Calculated properties

* MgSiO<sub>3</sub> [C2/m], (001)-oriented surface, 5.6 Å film: DFT-PBE surface energy per unit area 1.18 J/m2
* TaPbSeS [P31m]: MS2 (remark: doubtful) DOS near E<sub>F</sub> (about ±0.4 eV) 0.306 states/eV per atom
* Ni<sub>2</sub>PdPtSi<sub>2</sub> [P3m1], (11-20)-oriented surface, 3.9 Å film: DFT-PBEsol work function 4.57 eV
* rhombohedral Sb<sub>2</sub>Se<sub>3</sub>, neutral native Se interstitial (Se<sub>i</sub>), 35-atom cell, Sb-rich: PET-OMAD-S+D3(BJ) (machine-learned potential) defect formation enthalpy ΔH<sub>f</sub> 2.12 eV
* Nb<sub>2</sub>AsP [Imm2], neutral P-site vacancy (V<sub>P</sub>), 36-atom cell: DFT-PBE DOS near E<sub>F</sub> (about ±0.4 eV) 0.405 states/eV per atom
* FeCo2NiB2 [Cm], neutral Fe vacancy, 36-atom cell: DFT-PBEsol DOS near E<sub>F</sub> (about ±0.4 eV) 1.005 states/eV per atom, degree of spin polarisation around E<sub>F</sub> -41.34 %, cell spin magnetic moment 19.82 μB, largest atomic spin magnetic moment 1.930 μB
* CdZnTe<sub>2</sub> [P-4m2]: PET-MAD-S 1.6 (machine-learned potential) mixing enthalpy with respect to F-43m ZnTe and F-43m CdTe 10.14 meV atom⁻¹
* Pt, (001)-oriented surface, 3.9 Å film: PET-OMat-S (machine-learned potential) surface energy per unit area 1.82 J/m2 [observed: Pt (Fm-3m): mean surface energy = 2.28 J/m² (at the melting point)]
* Ge3Si3N8 [Pm], neutral Ge vacancy (site 1 of 3), 28-atom cell: RPBE cell spin magnetic moment 4 μB, largest atomic spin magnetic moment 1.020 μB
* parascandolaite (MgKF<sub>3</sub>), neutral Mg-site vacancy (V<sub>Mg</sub>), 40-atom cell: DFT-PBEsol cell spin magnetic moment 2 μB, largest atomic spin magnetic moment 0.199 μB
* W2MoSi6 [Fmmm]: DFT (r2SCAN) (remark: doubtful: it includes the strain energy of another functional's geometry) formation energy per atom -0.35 eV atom⁻¹
* MnS [R-3m], Cl substitutional on S (Cl<sub>S</sub>), 1 in 14: MACE-MPA-0 (machine-learned potential) substitution energy E<sub>sub</sub> 0.26 eV
* TiSi<sub>2</sub>C<sub>3</sub> [P6<sub>3</sub>mc]: DFT-PBE G<sub>VRH</sub> 89.81 GPa, E<sub>Hill</sub> 232.6 GPa, C<sub>11</sub> 374.2 GPa, C<sub>12</sub> 105.4 GPa
* ZnMgTe<sub>2</sub> [Pmn2<sub>1</sub>]: MACE-MPA-0 (machine-learned potential) V/N 32.3 Å³ per atom
* TiHf<sub>2</sub>CN<sub>2</sub> [Imm2], (010)-oriented surface, 9.0 Å film: DFT-PBE surface energy per unit area 1.43 J/m2
* tetragonal Ni<sub>2</sub>BaAs<sub>2</sub> [I4/mmm]: PW91 theoretical band gap 0.00 eV [observed: band gap = 0 eV (metallic, no gap)]